Calculated properties

According to r²SCAN, tetragonal CsO$_{2}$ (at a pressure of 2 GPa) has a density of states within about 0.2 eV of the Fermi level of 2.193 states/eV per atom and a mean Fermi velocity of 1.022 10⁵ m/s. According to GGA-PBEsol, ordered TiSi$_{0.5}$Ge$_{0.5}$ (space group #12) has a density of states within about 0.2 eV of the Fermi level of 0.592 states/eV per atom and a mean Fermi velocity of 3.707 10⁵ m/s. According to rVV10, Hf$_{3}$Co$_{3}$GeSi$_{2}$ (space group #189) has a density of states within about 0.2 eV of the Fermi level of 0.635 states/eV per atom, a spin polarisation near the Fermi level of 5.56 % and a largest spin moment on one atom of 0.261 μB. At the PW91 level, ordered In$_{0.5}$Ga$_{0.5}$P$_{0.5}$Sb$_{0.5}$ (space group #160) shows a density of states within about 0.2 eV of the Fermi level of 0.159 states/eV per atom and a mean Fermi velocity of 3.623 10⁵ m/s. According to DFT-LDA, MnCoNi$_{2}$ (space group #47) (-1.6% equibiaxial strain in (001)) (remark: not the ground state) has a density of states within about 0.2 eV of the Fermi level of 1.690 states/eV per atom, a mean Fermi velocity of 1.776 10⁵ m/s, a spin polarisation near the Fermi level of -6.05 % and a largest spin moment on one atom of 1.109 μB. According to WC, Ag6GaSn (space group Pmm2) has a density of states within about 0.2 eV of the Fermi level of 0.268 states/eV per atom. According to GGA-PBEsol, TiVGe$_{2}$Si$_{2}$ (space group #22) (shear strain of +2.25% between the [001] and [100] directions) has a density of states within about 0.2 eV of the Fermi level of 0.355 states/eV per atom, an energy relative to the unstrained cell of 2.601 meV/atom and a shear stress of 2.606 GPa. Experiment gives FeO (Fm-3m) an ordered moment of 4.03 μB (for Fe, for the composition Fe₀.₉₉O, at 8 K, by neutron diffraction, on a powder). At the revPBE level, wüstite (FeO) shows a density of states within about 0.2 eV of the Fermi level of 0.675 states/eV per atom, a mean Fermi velocity of 3.056 10⁵ m/s, a spin polarisation near the Fermi level of -98.97 % and a largest spin moment on one atom of 3.531 μB. According to GGA-PBE, InNiO$_{3}$ (space group #99) (cell parameters taken from BiNiO$_{3}$) has a density of states within about 0.2 eV of the Fermi level of 0.370 states/eV per atom. At the r2SCAN+D4 level, CuBiO$_{2}$ (space group #99) (at a pressure of 8 GPa) shows a density of states within about 0.2 eV of the Fermi level of 0.159 states/eV per atom and a mean Fermi velocity of 5.521 10⁵ m/s. According to GGA-PBEsol, CuIn$_{2}$ (space group #225) (cell parameters taken from AuIn$_{2}$) has a density of states within about 0.2 eV of the Fermi level of 0.381 states/eV per atom and a mean Fermi velocity of 12.01 10⁵ m/s. At the GGA-PBE level, Pd$_{3}$Sn (space group #187) shows a density of states within about 0.2 eV of the Fermi level of 0.711 states/eV per atom and a mean Fermi velocity of 3.933 10⁵ m/s. At the GGA-PBEsol level, Mo$_{2}$CoNiSi$_{2}$ (space group #166) (-0.75% [11-20] uniaxial strain) shows a density of states within about 0.2 eV of the Fermi level of 0.680 states/eV per atom, an energy relative to the unstrained cell of 0.415 meV/atom and a uniaxial stress, positive in tension of -0.995 GPa. At the GGA-PBEsol level, NiAg$_{3}$ (space group #25) shows a density of states within about 0.2 eV of the Fermi level of 0.586 states/eV per atom. According to GGA-PBEsol, BaTaTe$_{3}$ (space group #194) has a density of states within about 0.2 eV of the Fermi level of 0.434 states/eV per atom. According to WC, Ge$_{2}$SbGaTe$_{5}$ (space group #156) (+1.5% equibiaxial strain in (0001)) (remark: doubtful) has a density of states within about 0.2 eV of the Fermi level of 0.258 states/eV per atom.